DFT results

Q: What does DFT-PBE give for monoclinic AlGa6Sb2As5 (space group Cm)?
A: The mean distance between the antimony site and the 4 closest atoms is 2.648 Å.

Task: estimate the DFT-PBE result for rhombohedral NiCaPI (space group R3m).
Answer: net spin moment 0.09 Bohr magnetons per atom

Q: What does WC give for rutile-type SiO2 (-1.2% [110] uniaxial strain)?
A: The calculated band-gap energy is 5.44 eV.
In the lab, unstrained SiO2 (P42/mnm) shows an optical gap of 8.75 eV (single crystal, 290 K, optical absorption threshold).

Task: estimate the DFT-PBEsol result for CsCl-type CsBr.
Answer: relative permittivity ε_r (electronic contribution, averaged over directions) 3.197, polarization-averaged long-wavelength refractive index 1.788 and Δn (n_e − n_o) 0.000
In experiments on it, the electronic permittivity is 2.8 (CsCl type, infrared reflectivity oscillator fit) and the refractive index is 1.6984 (cubic, at 589 nm, 298 K).

Task: estimate the SevenNet-l3i5 (machine-learned potential) result for AsTe (space group Fm-3m) (-1% biaxial strain in the (001) plane).
Answer: mean atomic volume 25.7 Å³/atom

Task: estimate the PET-OMAD-S (machine-learned potential) result for cubic MgS (space group Fm-3m) (constrained to the MgSe lattice).
Answer: aggregate compressional wave velocity V_P 6.060 km s⁻¹, shear sound speed (polycrystalline) 3.724 km s⁻¹ and elastic Debye temperature θ_D 449.3 K

Q: What does DFT-PBE give for WMo5N6 (space group P-3m1) (+4.5% shear strain between [0001] and [11-20])?
A: The average DOS within approximately ±0.4 eV of the Fermi level is 0.489 states/eV per atom, the total energy per atom referenced to zero strain is 17.00 meV atom⁻¹ and the tangential stress is 11.87 GPa.

Q: What does Stillinger-Weber (force field) give for Zn2SeTe (space group Cm)?
A: The mean atomic volume is 25.6 Å³/atom.

Task: estimate the MS2 result for cubic SrTiO3 (space group Pm-3m) (+0.8% biaxial strain in the (110) plane).
Answer: total energy per atom referenced to zero strain 1.545 meV atom⁻¹ and ⟨σ_∥⟩ (tension positive) 2.980 GPa

Task: estimate the DFT (LDA) result for PbAl2ZrO6 (space group R32).
Answer: mean atomic volume 10.1 Å³/atom

Q: What does r²SCAN+D3(BJ) give for rhombohedral AsI3 (space group R-3) (+0.8% [1-100] uniaxial strain) (remark: doubtful)?
A: The average nearest-neighbor distance ⟨d_NN⟩ is 2.666 Å, the smallest first-neighbour distance of arsenic is 2.665 Å and the longest As bond length in the first coordination shell is 3.229 Å.

Q: What does DFT-PBE give for tetragonal CdSiP2 (space group P-4m2) (at 2 gigapascals)?
A: The lattice parameter a is 3.776 Å, the unit-cell parameter c is 5.938 Å, the ρ_calc is 3.970 g cm⁻³, the average nearest-neighbor distance ⟨d_NN⟩ is 2.346 Å and the mean distance between the silicon site and the 4 closest atoms is 2.286 Å.
Experiment gives CdSiP2 (chalcopyrite, I-42d) at ambient pressure a density of 4 g/cm³.

Task: estimate the MACE-MPA-0 (machine-learned potential) result for monoclinic ordered ScGa0.5Al0.5O3 (space group Cm).
Answer: minimum optical phonon frequency ω_min at the Γ point (imaginary modes negative) 108.8 cm⁻¹

Task: estimate the DFT-PBEsol result for a 2D sheet of ordered GeS1.25Te0.5Se0.25 (remark: doubtful).
Answer: electron work function 5.20 eV

Q: What does DFT-PBEsol give for monoclinic ZrSi3O8 (space group C2) (remark: doubtful)?
A: The directionally averaged hole effective mass (harmonic mean) is 3.509 m0.

Q: What does DFT (r2SCAN) give for B2 ZnLa?
A: The mean atomic volume is 26.5 Å³/atom.
Experimentally, it has a volume of 26.37 Å³/atom (diffraction).